Crystal & Symmetry & System & measured & Theory & Remark & Result \\
\hline
CoNiPdPt(110) surface & P4mm, no. 99 & thickness t = 3.8 Å & - & DFT-PBE & doubtful: it includes the strain energy of another functional's geometry & surface energy per unit area 2.1 J/m² \\
S$_3$Sb$_4$Se$_3$ & P2/m, no. 10 & 2D sheet, 3 layers thick & - & DFT (LDA) & doubtful: the gap is so narrow that the bands may be inverted & electron band mass 0.13 mₑ \\
Al$_2$GaTi$_3$ & P2/m, no. 10 & - & - & MACE-MPA-0 (machine-learned potential) & without LO-TO splitting & highest-frequency Γ mode without LO–TO splitting 309 1/cm \\
YScInN3 & P3m1 & (11-20) surface, 5.0 Å film & - & DFT-PBE & - & average nearest-neighbor distance ⟨d$_{NN}$⟩ 2.142 Å; slab thickness between the outermost nuclei 3.446 Å; shortest interatomic contact 2.028 Å \\
S$_2$Se$_2$SnTi & P2/m, no. 10 & 2D sheet, 2 layers thick & - & PBE+D3(BJ) & - & energy of cleavage 0.4 J/m² \\
HfZrCN & P21/m & (010) surface, 8.1 Å film & - & DFT-PBE & - & work function 3.2 eV \\
half-Heusler yttrium platinum bismuth & - & Ag substituting for Bi, 1/8 substitution & - & DFT-PBE & doubtful & ΔE$_{sub}$ 1.7 eV \\
Al$_3$Cu$_5$ & C2/m, no. 12 & - & - & DFT-PBEsol & - & a 10.91 Å; b lattice parameter 2.775 Å; c-axis length 8.647 Å \\
Hf2ZrSe6 & P-31m & sheet, 3 layers & - & DFT (LDA) & - & valence band maximum below the vacuum level 5.7 eV \\
TiCs$_{2}$BrICl$_{4}$ & I4mm & (100) slab, 3.7 Å film & - & DFT (r2SCAN) & - & valence band maximum below the vacuum level 6.4 eV \\
alpha-germanium & - & - & volume 22.64 Å³/atom (298 K, diffraction) & DFT (r2SCAN) & - & V/N 23 Å^3/atom \\
corundum-type V2O3 & R-3c & neutral V interstitial, 40-atom cell, V-rich & - & DFT-PBE & - & ΔE$_f$ 0.8 eV \\